First-principles data

| Formula | Symmetry | Case | Theory | Remark | Result | lab value |
|---|---|---|---|---|---|---|
| Sr2HfSnO6 | P4/mmm | - | HSE06@PBE | - | calculated direct band gap 4.827 eV | - |
| MgSSeZn | P3m1 | - | r²SCAN+rVV10 | - | hole effective mass (harmonic mean over directions) 0.456 m_e | - |
| HfTaNbZrO8 | Cmm2 | +3% uniaxial strain along [100] | r2SCAN | doubtful | electronic DOS in a window of about ±0.4 eV centered on the Fermi energy 0.482 states/eV per atom | - |
| trirutile magnesium tantalate | - | - | HSE06@PBE | - | calculated direct band gap 4.705 eV | band gap = 4.28 eV (absorption edge in optical transmission) |